First-principles data

| Compound | Symmetry | System | Theory | Result | experimental value |
|---|---|---|---|---|---|
| Pt | Fm$\bar{3}$m, #225 | (001) biaxial strain, ε = +3% | DFT (r2SCAN) | electronic DOS in a window of about ±0.2 eV centered on the Fermi energy 1.679 states/eV per atom; ⟨v$_{F}$⟩ 4.331 10⁵ m/s; Drude plasma energy ħω_p averaged over directions 8.838 eV; unscreened plasma energy in the basal plane 8.816 eV; c-axis Drude plasma frequency 8.884 eV; ⟨ρλ⟩ (orientational average) 3.785 10⁻¹⁶ Ω m² | unstrained Pt (Fm-3m): plasma energy 5.15 eV (Drude fit by eye to infrared optical constants), plasma energy 5.1 eV |
| NbHfC$_{2}$ | P4/mmm, #123 | fixed TaNbC$_{2}$ cell | DFT (PBE) | electronic DOS in a window of about ±0.2 eV centered on the Fermi energy 0.289 states/eV per atom; ⟨v$_{F}$⟩ 7.223 10⁵ m/s | - |
| CsCl-type GaRu | - | pressure: 3 GPa | DFT (PBE) | electronic DOS in a window of about ±0.2 eV centered on the Fermi energy 0.939 states/eV per atom; ⟨v$_{F}$⟩ 4.617 10⁵ m/s | - |
| SnCu$_{3}$ | Fm$\bar{3}$m, #225 | fixed Cu$_{3}$Al cell | DFT (PBE) | electronic DOS in a window of about ±0.2 eV centered on the Fermi energy 0.191 states/eV per atom; ⟨v$_{F}$⟩ 13.14 10⁵ m/s | - |
| Rh | Fm$\bar{3}$m, #225 | - | DFT (r2SCAN) | electronic DOS in a window of about ±0.2 eV centered on the Fermi energy 1.251 states/eV per atom; ⟨v$_{F}$⟩ 6.314 10⁵ m/s | - |
| antifluorite Mg2Sn | Fm-3m | +1.5% biaxial strain in the (001) plane | PBE+SOC | electronic DOS in a window of about ±0.2 eV centered on the Fermi energy 0.096 states/eV per atom | - |
| Ir3Rh | P-6m2 | - | DFT (PBEsol) | electronic DOS in a window of about ±0.2 eV centered on the Fermi energy 1.292 states/eV per atom | - |
| ζ′-SnAu$_{5}$ | - | - | LDA (VWN) | electronic DOS in a window of about ±0.2 eV centered on the Fermi energy 0.285 states/eV per atom | - |
| In$_{4}$Ba | I4/mmm, #139 | - | DFT (LDA) | electronic DOS in a window of about ±0.2 eV centered on the Fermi energy 0.262 states/eV per atom | - |
| Mo$_{2}$Zr$_{2}$CN | I$\bar{4}$m2, #119 | fixed Ti$_{2}$Mo$_{2}$CN cell | DFT (PBEsol) | electronic DOS in a window of about ±0.2 eV centered on the Fermi energy 0.624 states/eV per atom; Drude plasma energy ħω_p averaged over directions 3.697 eV; unscreened plasma energy in the basal plane 3.955 eV; c-axis Drude plasma frequency 3.118 eV; ⟨ρλ⟩ (orientational average) 12.49 10⁻¹⁶ Ω m²; product of resistivity and electron mean free path in the ab plane 11.65 10⁻¹⁶ Ω m² | - |
| AgMo | P4/nmm | on the lattice of WMo | DFT (PBEsol) | electronic DOS in a window of about ±0.2 eV centered on the Fermi energy 0.763 states/eV per atom; ⟨v$_{F}$⟩ 3.950 10⁵ m/s | - |
| Pt$_{2}$RhIr | P3m1, #156 | fixed IrRhAl$_{2}$ cell | DFT (PBEsol) | electronic DOS in a window of about ±0.2 eV centered on the Fermi energy 1.436 states/eV per atom; ⟨v$_{F}$⟩ 3.243 10⁵ m/s; Drude plasma energy ħω_p averaged over directions 6.232 eV; unscreened plasma energy in the basal plane 6.587 eV; c-axis Drude plasma frequency 5.455 eV; ⟨ρλ⟩ (orientational average) 5.367 10⁻¹⁶ Ω m² | - |